First-principles data

Compound; Symmetry; System; Theory; Remark; Atomic volume [Å³/atom]; experimental value
MgWS4; P2/c; -; PBEsol; -; 20.0; -
FeIn2SnO6; R3; -; r²SCAN; -; 12.2; -
HfCo4Ge6; I-42m; -; PBEsol; -; 14.5; -
ThSeF2; Pmmn; -; SCAN; -; 17.2; -
Tl2Cu2SnSe4; C2/m; -; PBEsol; -; 23.2; -
Na2Al2As3; P21/c; -2.4% (010) biaxial strain; HSE06; -; 22.0; unstrained Na2Al2As3 (P21/c): volume = 22.70 Å³/atom (diffraction)
C2H12Ga2N2; P21/c; at 8 GPa; HSE06+D3(BJ); -; 7.0; -
L21 Co2FeAl; -; +0.8% (110) biaxial strain; PBEsol; -; 11.2; -
Pb2CaB6O12; R-3; -2.25% (0001) biaxial strain; rev-vdW-DF2; -; 11.5; -
Bi3AsS2Te4; R3m; -; rev-vdW-DF2; -; 29.7; -
Rh2CoSb; I4/mmm; -; PBEsol; -; 14.2; -
CI3F3Si; C2/m; at 4.5 GPa; rVV10; -; 22.4; -
CsRbNaAs; P63mc; at 4 GPa; r²SCAN+D3(BJ)-ATM; -; 31.2; -
GeIn2Te4; I-4; -; HSE06; -; 37.6; -
Rb2TlGaCl6; P4/mmm; -; PET-OMat-S (machine-learned potential); -; 31.5; -
Na2ScH5; P4/mmm; -; AM05; -; 16.2; -
BNH2; P43212; -; PET-MAD-S 1.6+D3(BJ) (machine-learned potential); -; 9.4; volume = 10.14 Å³/atom (diffraction)
PbZn4S3Se2; Imm2; -; r²SCAN; -; 23.4; -
C3H3BrN2O3; P21/m; -; rVV10; -; 11.7; -
Cu2S3; R-3m; -; r²SCAN+D3(BJ); -; 14.7; -
Mo3S4; R-3; -; non-SCC DFTB+LJ (tight binding); doubtful: it relaxed to a cell whose proportions differ from the given one's by over 8%; 21.6; volume = 18.99 Å³/atom (diffraction)
GaSCl; Amm2; -; r²SCAN+D3(BJ); -; 25.8; -
CH3N3O2S; P-1; at 1.5 GPa; rVV10; -; 10.3; CH3N3O2S (P-1) at ambient pressure: volume = 11.45 Å³/atom (120 K, diffraction)
BeCd5Te6; P3m1; +2.4% (11-20) biaxial strain; PBEsol; -; 32.7; -